Calculated properties

formula, space group, theory, remark, result, lab value
CaIr2P2, #154, "PBEsol, with HSE06's band energies", not converged, "in-plane hole mobility (ab plane of a tetragonal, trigonal or hexagonal crystal) 43 cm² V⁻¹ s⁻¹; μ_amb 55 cm² V⁻¹ s⁻¹", -
copper(I) tetracyanoborate (CuBC4N4), #215, time-dependent r2SCAN, -, energy of the dominant peak in the electron energy-loss spectrum from time-dependent DFT 19.9 eV, -
inverse trirutile V2WO6, -, r2SCAN+U, -, shear elastic modulus 100 GPa; elastic modulus 261 GPa, -
SnO2, Fd-3m, r2SCAN, -, atomic volume 28.6 Å³/atom, SnO2 (P42/mnm): volume = 11.92 Å³/atom (diffraction)